| Formula | Space group | System | Theory | Remark | Result | lab value |
|---|---|---|---|---|---|---|
| NpCuS2 | P21/c, no. 14 | - | PBE0-1/3 | - | largest local spin magnetic moment μ_spin 3.625 Bohr magnetons | - |
| NdHI2 | R3m, no. 160 | - | LDA (VWN) | not the ground state | largest local spin magnetic moment μ_spin 3.117 Bohr magnetons | - |
| Y6RuO12 | R-3, no. 148 | - | HSE06 | - | largest local spin magnetic moment μ_spin 1.483 Bohr magnetons | - |
| sodium ferrite (NaFeO2) | P2/c, no. 13 | - | PBEsol | - | largest local spin magnetic moment μ_spin 3.654 Bohr magnetons | NaFeO2 (β, Pna21): ordered moment 4.2 μB (for Fe, 290 K) |
| Gd2CN2O2 | P-3m1 | - | rVV10+U+SOC | - | largest local spin magnetic moment μ_spin 6.790 Bohr magnetons; maximum on-site orbital magnetic moment (absolute value) 0.007 Bohr magnetons | - |
| CrTi5HfN7 | R3m, no. 160 | - | HSE06 | - | largest local spin magnetic moment μ_spin 2.376 Bohr magnetons | - |
| ZnV2O4 | I41/amd | +3% biaxial strain in the (100) plane, other dimensions held | HSE06 | - | largest local spin magnetic moment μ_spin 1.838 Bohr magnetons | unstrained ZnV2O4 (I41/amd): ordered moment 0.65 μB (for V, 1.8 K, neutron powder diffraction) |
| BaOsSbO6 | P312, no. 149 | - | HSE12s | - | largest local spin magnetic moment μ_spin 2.293 Bohr magnetons | - |